Calculated properties

| formula | symmetry | system | theory | remark | result | experimental value |
|---|---|---|---|---|---|---|
| Ge2HfO8Zr | I-4m2 | +0.8% biaxial strain in the (100) plane | HSE06 | - | calculated smallest direct gap 6.182 eV | - |
| In2SnS (indium tin sulfide) | I-42d | +2.25% uniaxial strain along [110] | PBEsol+D3 | - | calculated band gap 0.00 eV | - |
| BaCaCu4Si4 (barium calcium copper silicide) | Cmmm | on the lattice of BaCaAu4Si4 | GGA-PBEsol | without LO-TO splitting | highest zone-center phonon 282 cm⁻¹ | - |
| Sb2Se2Te | R-3m | at 1.5 GPa | r²SCAN+D4 | - | volume 27.8 Å³ per atom | Sb2Se2Te (R3m) at ambient pressure: volume = 28.79 Å³/atom (diffraction) |
| Sr2RuRhSi2 (strontium ruthenium rhodium silicide) | P-4m2 | - | LDA | - | density of states within about 0.2 eV of the Fermi level 0.573 states/eV per atom | - |
| BeAg2TiSe4 (beryllium silver titanium selenide) | I-4 | - | r²SCAN | - | formation energy -0.71 eV per atom | - |
| intermetallic CoAu2AgIn | P3m1 | - | GGA-PBEsol | - | formation energy 0.15 eV per atom | - |
| intermetallic La2InAl | P4/mmm | - | r²SCAN | - | resistivity times mean free path, ρλ (in the basal plane) 33.83 10⁻¹⁶ Ω m²; resistivity times mean free path, ρλ (along c) 32.49 10⁻¹⁶ Ω m² | - |
| scheelite O4ScV | - | -1% biaxial strain in the (110) plane | r²SCAN | - | calculated band gap 2.68 eV | unstrained O4ScV (I41/amd): optical gap = 3.49 eV (77 K, lowest band of the luminescence excitation spectrum) |
| intermetallic CaCu | R-3m | - | rSCAN | doubtful | mean Fermi velocity 5.356 10⁵ m/s | - |
| CaNiSi2 (calcium nickel silicide) | R-3m | - | LDA | - | density of states within about 0.2 eV of the Fermi level 0.301 states/eV per atom; mean Fermi velocity 6.743 10⁵ m/s; Drude plasma energy (mean over directions) 4.821 eV; Drude plasma energy (in the basal plane) 5.244 eV; Drude plasma energy (along c) 3.837 eV; resistivity times mean free path, ρλ (mean over directions) 15.64 10⁻¹⁶ Ω m² | - |
| HgZnPb2As4 (mercury zinc lead arsenide) | I-4 | - | r²SCAN | - | density of states within about 0.2 eV of the Fermi level 0.069 states/eV per atom | - |